Simulation summary

PBEsol gives indium antimonide (InSb) (space group No. 63) (+2% (100) biaxial strain) a volume of 28.0 Å³ per atom. Experimentally, unstrained InSb (F-43m) has a volume of 33.98 Å³/atom (diffraction).
MACE-MPA-0 (machine-learned potential) predicts that MgInCoCl6 (space group P312) has a volume of 25.4 Å³ per atom.
PBEsol gives Sc$_3$TaCo$_4$ (space group No. 123) a volume of 14.4 Å³ per atom.
PET-MAD-S 1.6 (machine-learned potential) predicts that Ba$_2$N$_6$BrF (space group No. 6) has a volume of 19.4 Å³ per atom.
PBEsol predicts that CaPdSn$_4$ (space group No. 63) has a volume of 24.3 Å³ per atom.
r2SCAN predicts that IrGe (space group C2/m) has a volume of 16.0 Å³ per atom. When IrGe (Pnma) is measured, the volume is 15.37 Å³/atom (diffraction).
r2SCAN predicts that Y$_2$Co$_4$In$_3$ (space group No. 164) has a volume of 18.1 Å³ per atom.
HSE03 gives Ba$_2$Sr$_4$N$_3$H$_3$ (space group No. 12) (+0.5% (010) biaxial strain) a volume of 20.9 Å³ per atom.